compound & symmetry & functional & r2SCAN gap with the coupling [eV] & measured \\
\hline
monoclinic strontium metaniobate & C2/m & r²SCAN with spin–orbit coupling & 4.12 & SrNb2O6 (P21/c): band gap = 4.18 eV (powder, UV-vis diffuse reflectance absorption edge) \\
NH4RbSO4 & Pnma & r²SCAN with spin–orbit coupling & 5.91 & - \\
NaBa4Sb3O12 & Im-3m & r²SCAN with spin–orbit coupling & 2.56 & - \\
monoclinic BaV2TeO8 & P21/c & r²SCAN with spin–orbit coupling & 2.84 & - \\
cubic double perovskite Sr2InSbO6 & - & r²SCAN with spin–orbit coupling & 2.24 & Sr2InSbO6 (P21/c): band gap = 4.2 eV (powder, diffuse reflectance) \\
PTeSe3 & P21/c & r²SCAN with spin–orbit coupling & 0.94 & - \\
orthorhombic barium zincate & Cmcm & r²SCAN with spin–orbit coupling & 2.82 & - \\
orthorhombic Ca3Ta2O8 & Cmce & r²SCAN with spin–orbit coupling & 5.18 & - \\
triclinic C8H19NO8 & P-1 & r²SCAN with spin–orbit coupling & 5.23 & - \\
tetragonal Ca3CdON2 & P4/mmm & r²SCAN with spin–orbit coupling & 0.10 & - \\
orthorhombic SrCo2O4 & Pmmn & r²SCAN with spin–orbit coupling & 1.74 & - \\
Rb2Li2ZrO4 & C2/m & r²SCAN with spin–orbit coupling & 4.09 & - \\
trigonal CsRuInH6 & P312 & r²SCAN with spin–orbit coupling & 2.35 & - \\
triclinic C10H17Cl5ORuS2 & P-1 & r²SCAN with spin–orbit coupling & 2.83 & - \\
monoclinic Rb3Y2ScTe6 & C2/m & r²SCAN with spin–orbit coupling & 1.18 & - \\
monoclinic Al7BN8 & Cm & r²SCAN with spin–orbit coupling & 4.34 & - \\